Task: estimate the PBE0 result for orthorhombic Ba$_{2}$GdInSe$_{5}$ (barium gadolinium indium selenide) (Cmc2$_{1}$, No. 36).
Answer: a-axis lattice constant 4.295 Å, lattice constant b 19.076 Å and unit-cell parameter c 13.430 Å
In experiments on it, a = 4.269, b = 18.79, c = 13.269 Å (153 K, diffraction, on the paper's own axes).

Q: What does B3LYP give for cubic Mg$_{3}$Al$_{2}$Si$_{3}$O$_{12}$ (Ia$\bar{3}$d, No. 230)?
A: The a-axis lattice constant is 11.518 Å.
In experiments on it, a = 11.459 Å (pyrope, synthetic end member).

Q: What does vdW-DF-cx give for Sm2O3 (C2/m)?
A: The a-axis lattice constant is 14.129 Å, the lattice constant b is 3.605 Å, the unit-cell parameter c is 8.826 Å and the β is 99.74 degrees.
Measurements on Sm2O3 (C2/m) find a = 14.16, b = 3.621, c = 8.84 Å (powder X-ray diffraction, on the paper's own axes).

Task: estimate the vdW-DF3-opt2 result for L12 PdAu3 (Pm-3m).
Answer: a-axis lattice constant 4.064 Å

Task: estimate the r²SCAN result for monoclinic Li$_{2}$SO$_{4}$·H$_{2}$O (P2$_{1}$, No. 4).
Answer: a-axis lattice constant 5.457 Å, lattice constant b 4.822 Å, unit-cell parameter c 8.134 Å and β 107.04 degrees
As measured, it has a = 5.448, b = 4.834, c = 8.141 Å (single crystal, 90 K, single-crystal X-ray diffraction, on the paper's own axes).

Q: What does r²SCAN give for tetragonal RuIn$_{3}$ intermetallic (P4$_{2}$/mnm, No. 136)?
A: The a-axis lattice constant is 7.025 Å and the unit-cell parameter c is 7.303 Å.
Experiment gives it a = 6.995, c = 7.236 Å (powder X-ray diffraction).

Q: What does HSE06+D3 give for monoclinic BaGa$_{4}$Se$_{7}$ (BGSe) (Pc, No. 7)?
A: The a-axis lattice constant is 7.563 Å, the lattice constant b is 6.452 Å, the unit-cell parameter c is 14.515 Å and the β is 121.15 degrees.
Experiment gives BaGa4Se7 (Pc) a = 7.625, b = 6.511, c = 14.702 Å (X-ray diffraction, on the paper's own axes).

Q: What does MS2 give for xenotime thulium orthophosphate?
A: The a-axis lattice constant is 6.797 Å and the unit-cell parameter c is 5.927 Å.
Measurements on it find a = 6.83, c = 5.98 Å (xenotime, single crystal, single-crystal X-ray diffraction).

Q: What does rev-vdW-DF2 give for monoclinic Ag$_{2}$In$_{2}$GeSe$_{6}$ (Cc, No. 9)?
A: The a-axis lattice constant is 12.816 Å, the lattice constant b is 7.566 Å, the unit-cell parameter c is 12.753 Å and the β is 109.94 degrees.
Measurements on it find a = 12.692, b = 7.492, c = 12.644 Å (on the paper's own axes).

Task: estimate the r2SCANh result for orthorhombic Ca$_{10}$Ge$_{16}$B$_{6}$O$_{51}$ (Pba2, No. 32).
Answer: a-axis lattice constant 15.085 Å, lattice constant b 26.324 Å and unit-cell parameter c 4.709 Å

Q: What does HSE give for D022 TaAl3 (I4/mmm)?
A: The a-axis lattice constant is 3.835 Å and the unit-cell parameter c is 8.526 Å.
As measured, it has a = 3.841, c = 8.54 Å.

Task: estimate the r2SCAN+D3 result for rhombohedral RbTbSe$_{2}$ (rubidium terbium selenide) (R$\bar{3}$m, No. 166).
Answer: a-axis lattice constant 4.208 Å and unit-cell parameter c 23.687 Å
Measurements on it find a = 4.22, c = 23.631 Å (153 K, X-ray diffraction).

Q: What does HSEsol give for orthorhombic palladium diselenide?
A: The a-axis lattice constant is 5.680 Å, the lattice constant b is 5.817 Å and the unit-cell parameter c is 8.078 Å.
When PdSe2 (Pbca) is measured, a = 5.741, b = 5.866, c = 7.691 Å (powder, on the paper's own axes).

Task: estimate the vdW-DF3-opt2 result for tetragonal CoF$_{2}$ (cobalt difluoride) (P4$_{2}$/mnm, No. 136).
Answer: a-axis lattice constant 4.644 Å and unit-cell parameter c 3.221 Å
Measurements on it find a = 4.7, c = 3.18 Å (rutile).

Q: What does revTPSS give for Ti$_{2}$InC MAX phase?
A: The a-axis lattice constant is 3.115 Å and the unit-cell parameter c is 14.044 Å.
As measured, Ti2InC (P63/mmc) has a = 3.13, c = 14.06 Å (MAX phase).

Q: What does HSEsol give for full-Heusler Ru$_{2}$VSi?
A: The a-axis lattice constant is 5.849 Å.

Q: What does revPBE give for monoclinic Berthollet's salt?
A: The a-axis lattice constant is 4.923 Å, the lattice constant b is 5.910 Å, the unit-cell parameter c is 7.817 Å and the β is 111.91 degrees.
When it is measured, a = 4.657, b = 5.591, c = 7.099 Å (single crystal, single-crystal X-ray diffraction, on the paper's own axes).

Task: estimate the OFR2 result for monoclinic CrF$_{2}$ (chromium difluoride) (P2$_{1}$/c, No. 14).
Answer: a-axis lattice constant 3.626 Å, lattice constant b 4.565 Å, unit-cell parameter c 5.444 Å and β 120.55 degrees
As measured, it has a = 3.513, b = 4.713, c = 5.565 Å (293 K, powder XRD, on the paper's own axes).

Task: estimate the r²SCAN result for orthorhombic BaLa$_{2}$In$_{2}$S$_{7}$ (barium lanthanum indium sulfide) (Pbam, No. 55).
Answer: a-axis lattice constant 11.678 Å, lattice constant b 12.505 Å and unit-cell parameter c 4.090 Å

Q: What does HSE give for monoclinic nickel diphosphide?
A: The a-axis lattice constant is 6.464 Å, the lattice constant b is 5.570 Å, the unit-cell parameter c is 5.597 Å and the β is 119.14 degrees.
As measured, it has a = 6.374, b = 5.616, c = 5.629 Å (single crystal, 100 K, single-crystal X-ray diffraction, on the paper's own axes).

Q: What does B3LYP give for K2CuIn3Se6 (C2/c)?
A: The a-axis lattice constant is 11.781 Å, the lattice constant b is 11.834 Å, the unit-cell parameter c is 21.932 Å and the β is 97.84 degrees.

Q: What does RPBE give for Ba3V4O13 (C2/c) (remark: it relaxed far from the starting structure)?
A: The a-axis lattice constant is 15.845 Å, the lattice constant b is 9.451 Å, the unit-cell parameter c is 10.540 Å and the β is 108.35 degrees.
In the lab, it shows a = 16.107, b = 8.949, c = 10.171 Å (powder XRD, on the paper's own axes).

Task: estimate the DFT-LDA result for α-titanium silicocarbide.
Answer: a-axis lattice constant 3.021 Å and unit-cell parameter c 17.434 Å
In the lab, it shows a = 3.06, c = 17.67 Å (MAX phase).

Task: estimate the DFT-LDA result for green phase Gd-211.
Answer: a-axis lattice constant 12.050 Å, lattice constant b 5.611 Å and unit-cell parameter c 7.084 Å
In the lab, BaGd2CuO5 (Pnma) shows a = 12.321, b = 5.724, c = 7.226 Å (diffraction, on the paper's own axes).